First-principles data

PBEsol, on the structure from HSE06 run on magnesium cadmium sulfide (Mg3CdS4) (No. 31) finished: electronic permittivity in PBEsol = 4.56
optB86b-vdW run on lead oxide (PbO) (No. 146) finished: calculated band gap = 2.26 eV; vs expt.: PbO (P4/nmm): band gap = 1.94 eV (300 K, optical absorption)
r²SCAN run on BrEu2F3 (No. 164) finished: formation energy = -3.65 eV per atom
r²SCAN+rVV10 run on AgPaSe3 (R3c) finished: formation energy = -1.04 eV per atom